Compound  Symmetry  System  Functional  Result  lab value
Sc₂MnNi₃  #65  -  GGA-PBEsol  lattice constant a 4.146 Å; lattice constant b 12.66 Å; lattice constant c 3.187 Å; density 6.371 g/cm³; mean distance to the nearest neighbour 2.559 Å; shortest distance from Ni to its first shell of neighbours 2.515 Å  -
ScAl₅B₂N₈  #156  -  HSE  lattice constant a 3.033 Å; lattice constant c 19.59 Å; density 3.336 g/cm³; mean distance to the nearest neighbour 1.772 Å  -
GeSi13  Cm  at 0.5 GPa  r²SCAN  lattice constant a 16.78 Å; lattice constant b 3.852 Å; lattice constant c 9.428 Å; density 2.573 g/cm³; mean distance to the nearest neighbour 2.352 Å; shortest distance from Si to its first shell of neighbours 2.346 Å  -
Ag₂GeSiTe₄  #42  -  r²SCAN  lattice constant a 8.274 Å; lattice constant b 9.848 Å; lattice constant c 12.07 Å; density 5.585 g/cm³; mean distance to the nearest neighbour 2.634 Å  -
IrF₄  #43  +1% isotropic strain within the (100) plane  r²SCAN  lattice constant a 9.151 Å; lattice constant b 9.830 Å; lattice constant c 5.723 Å; density 6.921 g/cm³; mean distance to the nearest neighbour 1.927 Å; shortest distance from Ir to its first shell of neighbours 1.873 Å  IrF4 (Fdd2): a = 9.64 Å (296 K, X-ray powder diffraction, on the paper's own axes)
TiMo₇  #65  -2% isotropic strain within the (100) plane  r²SCAN  lattice constant a 3.201 Å; lattice constant b 4.410 Å; lattice constant c 17.38 Å; density 9.740 g/cm³; mean distance to the nearest neighbour 2.695 Å; shortest distance from Mo to its first shell of neighbours 2.688 Å  -
Hf₂Pt₂Co₂ZnGa  #115  +1.5% [110] uniaxial strain  GGA-PBEsol  lattice constant a 4.392 Å; lattice constant c 6.098 Å; density 14.12 g/cm³; mean distance to the nearest neighbour 2.670 Å; shortest distance from Hf to its first shell of neighbours 2.666 Å; longest distance from Hf to its first shell of neighbours 2.680 Å  -
Pb2SnSiSb4  I-4  -  r²SCAN  lattice constant a 8.356 Å; lattice constant c 6.497 Å; density 7.675 g/cm³; mean distance to the nearest neighbour 2.927 Å; shortest distance from Sb to its first shell of neighbours 2.791 Å; longest distance from Sb to its first shell of neighbours 3.289 Å  -